Computed values

| Crystal | Symmetry | System | measured | Method | Volume [Å³ per atom] |
|---|---|---|---|---|---|
| Ga5AlSb5As | P3m1, no. 156 | - | - | PBEsol+D3 | 27.2 |
| Li2TlCl3 | Immm | - | - | PBEsol | 21.8 |
| Sc2InGaN4 | R3m | - | - | LDA | 10.9 |
| Zn4InHg3Al4 | I4mm | - | - | PBEsol | 18.5 |
| AgCuZnPbSe4 | I-4, no. 82 | - | - | PET-OMat-S (machine-learned potential) | 26.3 |
| ScBiO3 (scandium bismuth oxide) | Cc, no. 9 | under biaxial strain of +1.5% in the (001) plane | unstrained ScBiO3 (C2): volume 13.73 Å³/atom (diffraction) | HSE06 | 14.1 |
| AgHgSc2Au4Si4 | Imm2, no. 44 | - | - | r2SCAN | 18.1 |
| Mg3Ag2Zn | Cmmm | - | - | PET-OMat-S (machine-learned potential) | 18.3 |
| Cu3Al intermetallic | I4/mmm, no. 139 | - | - | r2SCAN | 12.1 |
| Sn2OFBr | Cmme, no. 67 | - | - | r2SCAN | 20.5 |
| ordered BeSe0.4Te0.6 | I-4m2, no. 119 | - | - | TM | 19.9 |
| Ca3MgPAsI2 | Pm | - | - | PBEsol | 28.3 |
| Ga4Al4P3As5 | Cm | - | - | PBE0 | 21.9 |
| SnGeSi | P-3m1, no. 164 | - | - | LDA | 25.2 |
| Ga3Al2N4P | R3m, no. 160 | under biaxial strain of -0.5% in the (10-10) plane | - | PBEsol | 12.4 |
| ScHf3O2S2 | P3m1, no. 156 | - | - | HSE06 | 14.1 |
| GaAl2As3 | P3m1 | -2% biaxial strain in the (10-10) plane | - | PBEsol | 22.2 |
| GaFeN8 (gallium iron nitride) | P-1, no. 2 | - | - | PBEsol | 7.8 |
| TaTi2SiC4 | P3m1 | -2.4% uniaxial strain along [0001] | - | LDA | 12.2 |
| Ti4Ru intermetallic | R-3m, no. 166 | - | - | MS0 | 15.9 |
| Hf3AuAl3Si2 (hafnium gold aluminum silicide) | P-62m, no. 189 | - | - | TPSS | 16.9 |
| Ti2Mo2C3 (titanium molybdenum carbide) | C2/m, no. 12 | under biaxial strain of +1.5% in the (001) plane | - | r2SCAN | 11.6 |
| Sr2InO3F | P4/nmm, no. 129 | - | - | vdW-DF3-opt1 | 15.6 |
| Na2ScBiS4 (sodium scandium bismuth sulfide) | P2/m, no. 10 | - | - | r2SCAN+D3(BJ)-ATM | 21.7 |